First-principles data

DFT (PBE) gives the (010) surface of HfVO4 [Pc] (4.9 Å film) an electron affinity of 4.97 eV.
PBE+D3(BJ) predicts that neutral interstitial F in copper zinc oxide (Cu2ZnO4) [Fddd, No. 70] (28-atom cell) has a computed gap between filled and empty levels of 0.124 eV.
DFT (PBEsol) gives the (001) surface plane of zinc metastannate (ZnSnO3) [C2/m, No. 12] (7.5 Å film) a mean distance to the nearest neighbour of 1.953 Å, a distance between the film's outermost nuclei of 6.806 Å and a shortest distance between two atoms of 1.873 Å.
HSE06@PBE gives ferroelectric LiTaO3 [R3c] a computed band gap of 5.71 eV. Experimentally, LiTaO3 (R3c) has a band gap of 4.7 eV.
DFT (PBE) predicts that a (111)-oriented L12 Pt3Mn surface (9.1 Å film) (remark: doubtful) has a magnetic moment of 1.08 μB per atom.
r2SCAN meta-GGA gives Sc4AlGaN6 [Cm] (remark: doubtful: it includes the strain energy of another functional's geometry) a formation energy of -1.68 eV per atom.
r2SCAN meta-GGA predicts that a (111)-oriented film of strontium hydride (SrH2) (about 10 Å thick) has an electron affinity of 2.38 eV.
RPBE predicts that the (100) surface plane of hafnium tungsten telluride (HfWTe8) [P422, No. 89] (13.2 Å film) has a work function of 4.65 eV.
revPBE gives a (001)-oriented rutile molybdenum dioxide surface [P4_2/mnm, No. 136] (5.4 Å film) (remark: doubtful: it includes the strain energy of another functional's geometry) a surface energy of 0.93 J/m².
PET-OMat-S+D3(BJ) (machine-learned potential) gives a (11-20)-oriented AgInAsI surface [R3m, No. 160] (8.6 Å film) a surface energy of 0.41 J/m².
DFT (PBEsol) gives a nanosheet of GeBi2Te4 (under +1% of biaxial strain in its plane) (remark: doubtful) an ionization energy of 5.27 eV.
r2SCAN meta-GGA predicts that a (100)-oriented W2MoGe2Si4 surface [Fmm2, No. 42] (6.9 Å film) has a mean distance to the nearest neighbour of 2.536 Å, a distance between the film's outermost nuclei of 5.014 Å and a shortest distance between two atoms of 2.486 Å.
PET-OMAD-S (machine-learned potential) gives CdZn5Te2SSe3 [Cm, No. 8] a bulk modulus of 56 GPa.
DFT (PBEsol) predicts that a (110)-oriented ordered CoGa0.5Al0.5 surface [P4/mmm, No. 123] (4.0 Å film) has a work function of 4.85 eV.
HSE03 gives gamma-alane a computed band gap of 4.01 eV. Measurements on AlH3 (R-3c) find an optical gap of 3.72 eV (powder, UV-vis diffuse reflectance absorption edge).
DFT (PBE) gives the (10-10) surface plane of AuCuSn2 intermetallic [P-3m1, No. 164] (3.7 Å film) a density of states within about 0.2 eV of the Fermi level of 0.571 states/eV per atom.
DFT (PBEsol) predicts that the (100) surface plane of potassium lanthanum titanium oxide (KLaTiO4) [P4/nmm, No. 129] (5.7 Å film) has an ionization energy of 4.28 eV.
r2SCAN meta-GGA gives a substitutional Sn impurity at the Zr site (site 1 of 2) in hafnium zirconium niobium nitride (HfZr3Nb2N6) [P-6m2, No. 187] (16.7% Sn) a density of states within about 0.4 eV of the Fermi level of 0.317 states/eV per atom.
DFT (PBEsol) gives a (110) film of HfRu (about 9 Å thick, with Al for the outermost Hf) a density of states within about 0.2 eV of the Fermi level of 0.569 states/eV per atom.
r2SCAN meta-GGA gives zirconium niobium carbide (Zr3NbC4) [R-3m, No. 166] a density of states within about 0.4 eV of the Fermi level of 0.228 states/eV per atom.
DFT (PBE) gives HfZr4C2N3 [Cm] a lattice constant a of 10.87 Å, a lattice constant b of 3.275 Å and a lattice constant c of 8.027 Å.
PBE+D3(BJ) predicts that a sheet of TaSnSe4 [P2/m] (1 layer) has a density of states within about 0.2 eV of the Fermi level of 0.425 states/eV per atom.
DFT (PBEsol) predicts that the (101) surface plane of cobalt platinum silicide (CoPtSi4) [P4/mmm, No. 123] (12.8 Å film) has a surface energy of 1.25 J/m².
r2SCAN meta-GGA gives a substitutional Mo impurity at the Ti site (site 2 of 2) in tungsten titanium carbide (WTi3C4) [R-3m, No. 166] (1 in 12) (remark: doubtful: it includes the strain energy of another functional's geometry) a substitution energy of 1.74 eV.
DFT-LDA gives a (11-20)-oriented ordered Mg0.5Cd0.5S surface [P3m1, No. 156] (6.0 Å film) a surface energy of 0.62 J/m².
DFT-LDA predicts that ordered Ga0.5Al0.5As [Pmn2_1, No. 31] has a computed band gap of 0.98 eV.
revPBE+D3(BJ) predicts that a neutral In vacancy (site 1 of 3) in InGaAs2 [P3m1] (48-atom cell, from the pure elements) (remark: doubtful: it includes the strain energy of another functional's geometry) has a formation energy of 2.76 eV.
PET-MAD-S 1.6 (machine-learned potential) predicts that LiZn intermetallic [Cmmm, No. 65] (remark: doubtful: the cell and its end members may not have kept one structure) has an energy of mixing from Li and Zn in the P63/mmc structure of -210.6 meV/atom.
MACE-MPA-0 (machine-learned potential) predicts that a substitutional In impurity at the Au site in scandium gold germanide (ScAuGe) [P6_3mc, No. 186] (1 in 12) has a substitution energy of 1.64 eV.
RPBE predicts that a neutral Si antisite on the Ge site (site 5 of 5) in ordered Ge0.875Si0.125 [C2/m, No. 12] (32-atom cell) has a computed widest gap near the Fermi level of 0.458 eV and a computed gap between filled and empty levels of 0.458 eV.
DFT (PBE) gives the (001) surface plane of Ru2Al3 intermetallic [I4/mmm, No. 139] (14.4 Å film) a work function of 3.30 eV.
HSE03 predicts that a neutral vacancy on the Ru sublattice in FeSi-type ruthenium monosilicide (32-atom cell) has a computed widest gap near the Fermi level of 0.567 eV and a computed gap between filled and empty levels of 0.000 eV. Measurements on undoped RuSi (P213) find a band gap of 0.26 eV (electrical transport).